r²SCAN run on Sr₃Au₄Ga₄ (space group Immm, no. 71) finished: mean atomic volume = 24 A^3/atom
r²SCAN+U run on FeInO₃ (space group R3̄, no. 148) finished: mean atomic volume = 11 A^3/atom; vs experimental value: FeInO3 (P63/mmc): volume 11.67 Å³/atom (296 K, diffraction)
r²SCAN run on Cs₂SrZn₃F₁₂ (space group R3̄m, no. 166) finished: mean atomic volume = 16 A^3/atom
r²SCAN run on SrCu₅P₃ (space group Cmcm, no. 63) finished: mean atomic volume = 15 A^3/atom
r²SCAN+U run on MnV₂O₄ (space group P2₁/c, no. 14) finished: mean atomic volume = 10 A^3/atom; vs experimental value: MnV2O4 (Fd-3m): volume 11.04 Å³/atom (diffraction)
r²SCAN+rVV10 run on NaSr₂BiS₄ (space group Imma, no. 74) finished: mean atomic volume = 25 A^3/atom
r²SCAN+U run on SrMn3O6 (space group Cc) finished: mean atomic volume = 12 A^3/atom
r²SCAN run on Ca₂MnN₂ (space group C2/m, no. 12) finished: mean atomic volume = 16 A^3/atom
r²SCAN run on Y₅SnS₄ (space group I4/m, no. 87) finished: mean atomic volume = 23 A^3/atom
r²SCAN+rVV10 run on Ba₂HgS₅ (space group Pnma, no. 62) finished: mean atomic volume = 27 A^3/atom; vs experimental value: volume 27.67 Å³/atom (293 K, diffraction)
r²SCAN run on YCuAs₂ (space group P4/nmm, no. 129) finished: mean atomic volume = 19 A^3/atom; vs experimental value: volume 18.67 Å³/atom (293 K, diffraction)
r²SCAN run on Zr4VRu5 (space group P4/mmm) finished: mean atomic volume = 17 A^3/atom
r²SCAN+rVV10 run on Ba₂CuZn (space group P6₃/mmc, no. 194) finished: mean atomic volume = 36 A^3/atom
r²SCAN run on Zr2Pd4Al3 (space group C2/m) finished: mean atomic volume = 17 A^3/atom
r²SCAN run on Li₄NiPdGe₂ (space group P4̄m2, no. 115) finished: mean atomic volume = 13 A^3/atom
r²SCAN+U run on Cu₆CoO₈ (space group Fm3̄m, no. 225) finished: mean atomic volume = 12 A^3/atom
r²SCAN run on ScNb2C3 (space group Pnma) finished: mean atomic volume = 11 A^3/atom
r²SCAN+rVV10 run on PmPo (space group Fm-3m) finished: mean atomic volume = 33 A^3/atom; vs experimental value: volume 32.16 Å³/atom (diffraction)
r²SCAN+U+rVV10 run on TlVCl₄ (space group I4₁/amd, no. 141) finished: mean atomic volume = 33 A^3/atom
r²SCAN run on Rb₂OsF₆ (space group I4/mmm, no. 139) finished: mean atomic volume = 18 A^3/atom
r²SCAN run on Li₅AuO₄ (space group C2/m, no. 12) finished: mean atomic volume = 10 A^3/atom
r²SCAN run on ScCoAsH (space group P4/nmm) finished: mean atomic volume = 12 A^3/atom
r²SCAN+rVV10 run on Pd₃AuBi₈ (space group R3̄, no. 148) finished: mean atomic volume = 26 A^3/atom
r²SCAN+rVV10 run on PuI3 (space group R-3) finished: mean atomic volume = 44 A^3/atom
r²SCAN+rVV10 run on TlCdAsTe3 (space group P21/m) finished: mean atomic volume = 31 A^3/atom
r²SCAN+rVV10 run on ordered FrBr₀.₇₅Cl₀.₂₅ (space group Pm3̄m, no. 221) finished: mean atomic volume = 49 A^3/atom
r²SCAN run on AgInNpS₄ (space group Imma, no. 74) finished: mean atomic volume = 24 A^3/atom
r²SCAN run on ScIrTe (space group F4̄3m, no. 216) finished: mean atomic volume = 21 A^3/atom
r²SCAN run on Rb₃Y₂InO₆ (space group C2/m, no. 12) finished: mean atomic volume = 17 A^3/atom
r²SCAN+rVV10 run on C18H13BrSe (space group P-1) finished: mean atomic volume = 10 A^3/atom
r²SCAN run on Mo₄Mn₃ (space group P6/mmm, no. 191) finished: mean atomic volume = 14 A^3/atom
r²SCAN+rVV10 run on Na₂MgSnBr₆ (space group R3, no. 146) finished: mean atomic volume = 29 A^3/atom